DFT results

DD-RSH-CAM predicts that a neutral Li interstitial in RbCl2F (P4/mmm) (32-atom cell) has a computed widest band gap in the vicinity of the Fermi level of 4.872 eV, a computed HOMO-LUMO energy gap ΔE_HL of 4.872 eV, a total magnetic moment per cell of 1 Bohr magnetons and a maximum spin magnetic moment on a single atom of 0.430 Bohr magnetons.
r2SCAN+D3(BJ) gives Ag1 O21 Ti7 Zn6 (P1) (pair arrangement: intermediate) a computed widest band gap in the vicinity of the Fermi level of 2.043 eV and a computed HOMO-LUMO energy gap ΔE_HL of 0.466 eV.
HISS gives Ba2 O3 Sr1 (Fddd) a computed widest band gap in the vicinity of the Fermi level of 4.287 eV and a computed HOMO-LUMO energy gap ΔE_HL of 4.287 eV.
rVV10 gives a neutral S-site vacancy (VS) (site 1 of 4) in ordered In0.25Ga0.75S (R3m) (periodic cell with 32 atoms) (remark: doubtful) a computed widest band gap in the vicinity of the Fermi level of 0.386 eV.
DD-RSH-CAM gives gamma-WO3 a computed widest band gap in the vicinity of the Fermi level of 3.444 eV and a computed HOMO-LUMO energy gap ΔE_HL of 3.444 eV. Experimentally, it has a band gap of 2.7 eV.
TASK gives C at the P position (CP) in Ir1 P1 Te1 (P2_1/c) (site fraction 1/8) a computed widest band gap in the vicinity of the Fermi level of 0.657 eV and a computed HOMO-LUMO energy gap ΔE_HL of 0.000 eV.
HSE06 predicts that Al at the vanadium position (Al(V)) in zircon-type LuVO4 (site fraction 1/6) has a computed widest band gap in the vicinity of the Fermi level of 2.846 eV, a computed HOMO-LUMO energy gap ΔE_HL of 0.000 eV, a total magnetic moment per cell of 2 Bohr magnetons and a maximum spin magnetic moment on a single atom of 0.397 Bohr magnetons. As measured, undoped LuVO4 (I41/amd) has a band gap of 3.87 eV (luminescence excitation spectra).
r2SCAN gives a neutral Cl-site vacancy (VCl) in Br5 Cl1 Rb2 Zr1 (I4mm) (periodic cell with 36 atoms) a computed widest band gap in the vicinity of the Fermi level of 2.913 eV and a computed HOMO-LUMO energy gap ΔE_HL of 0.000 eV.
PBEsol gives a neutral N vacancy in Ga2NP (P-4m2) (32-atom cell) a computed widest band gap in the vicinity of the Fermi level of 0.273 eV and a computed HOMO-LUMO energy gap ΔE_HL of 0.000 eV.
GFN1-xTB (tight binding) predicts that B5 N4 P1 (Imm2) has a computed widest band gap in the vicinity of the Fermi level of 3.364 eV and a computed HOMO-LUMO energy gap ΔE_HL of 3.364 eV.
HISS gives neutral antisite Ga on the P sublattice (GaP) (site 3 of 3) in Ga8 N1 P7 (R3) (periodic cell with 32 atoms) a computed widest band gap in the vicinity of the Fermi level of 0.610 eV and a computed HOMO-LUMO energy gap ΔE_HL of 0.610 eV.
HSE06 predicts that neutral antisite Ag on the Fe sublattice (AgFe) in Ag1 Cu1 Fe2 O4 (P-6m2) (periodic cell with 32 atoms) (remark: doubtful: the moment doesn't fit the electron count, so bands are partly filled on this k-mesh) has a computed widest band gap in the vicinity of the Fermi level of 0.753 eV, a computed HOMO-LUMO energy gap ΔE_HL of 0.000 eV, a total magnetic moment per cell of 34.5 Bohr magnetons and a maximum spin magnetic moment on a single atom of 4.218 Bohr magnetons.
HSE06 predicts that S at the F position (SF) in Cs3 F3 O3 Te1 (R3) (site fraction 1/9) has a computed widest band gap in the vicinity of the Fermi level of 2.077 eV, a computed HOMO-LUMO energy gap ΔE_HL of 2.077 eV, a total magnetic moment per cell of 1 Bohr magnetons and a maximum spin magnetic moment on a single atom of 0.466 Bohr magnetons.
r2SCAN predicts that La3 O6 Y1 (R-3) has a computed widest band gap in the vicinity of the Fermi level of 4.304 eV and a computed HOMO-LUMO energy gap ΔE_HL of 4.304 eV.
r2SCAN gives Ag2 Ge1 S1 Se2 (Cmc2_1) a computed widest band gap in the vicinity of the Fermi level of 0.483 eV and a computed HOMO-LUMO energy gap ΔE_HL of 0.483 eV.
r2SCAN gives Pt substituting for Ti in tetragonal SrTiO3 (I4/mcm) (1 in 8) a computed widest band gap in the vicinity of the Fermi level of 2.140 eV and a computed HOMO-LUMO energy gap ΔE_HL of 2.140 eV. Experimentally, undoped SrTiO3 (perovskite, I4/mcm) has a band gap of 3.26 eV (single crystal, 3 K, optical absorption).
LDA gives a neutral Ga-site vacancy (VGa) (site 2 of 3) in Al2 Ga3 N2 P3 (Cm) (periodic cell with 30 atoms) a computed widest band gap in the vicinity of the Fermi level of 0.653 eV and a computed HOMO-LUMO energy gap ΔE_HL of 0.000 eV.
HISS gives Sb at the As position (SbAs) in As1 Be2 P3 Si2 (C2) (site fraction 1/6) a computed widest band gap in the vicinity of the Fermi level of 1.912 eV and a computed HOMO-LUMO energy gap ΔE_HL of 1.912 eV.
PBEsol gives Al6 As6 Ga1 P1 (R3m) a computed widest band gap in the vicinity of the Fermi level of 1.248 eV and a computed HOMO-LUMO energy gap ΔE_HL of 1.248 eV.
r2SCAN gives Nb at the Se position (NbSe) in beta-InSe (site fraction 1/16) a computed widest band gap in the vicinity of the Fermi level of 0.211 eV and a computed HOMO-LUMO energy gap ΔE_HL of 0.211 eV. In experiments on undoped InSe (P63/mmc), the band gap is 1.27 eV (300 K, optical absorption).
B3PW91 gives Li3 O4 Ta1 (I-43m) a computed widest band gap in the vicinity of the Fermi level of 6.283 eV and a computed HOMO-LUMO energy gap ΔE_HL of 6.283 eV. Measurements on Li3 O4 Ta1 (alloy, Fm-3m) find a band gap of 4.65 eV.
HSE06 gives N at the O position (N(O)) in F1 O1 V1 (Pnma) (site fraction 1/8) a computed widest band gap in the vicinity of the Fermi level of 2.612 eV, a computed HOMO-LUMO energy gap ΔE_HL of 2.612 eV, a total magnetic moment per cell of 15 Bohr magnetons and a maximum spin magnetic moment on a single atom of 1.698 Bohr magnetons.
HSE06 gives Au at the Mg position (AuMg) in cubic MgO2 (site fraction 1/16) a computed widest band gap in the vicinity of the Fermi level of 2.393 eV, a computed HOMO-LUMO energy gap ΔE_HL of 1.458 eV, a total magnetic moment per cell of 1 Bohr magnetons and a maximum spin magnetic moment on a single atom of 0.559 Bohr magnetons. As measured, MgO2 (Pa-3) has an optical gap of 4.41 eV (nanostructure, UV-Vis absorption).
LC-ωPBE predicts that Ge at the As position (GeAs) (5-fold site) in As2 S3 (Pnma) (dopant: Ge, 6.25%) (remark: doubtful: the cells may differ in a second way, such as a distortion that only some of them made, so their differences needn't come from the stated change) has a computed widest band gap in the vicinity of the Fermi level of 4.836 eV and a computed HOMO-LUMO energy gap ΔE_HL of 4.836 eV. Experimentally, undoped As2 S3 (monoclinic, P21/c) has a band gap of 2.6 eV.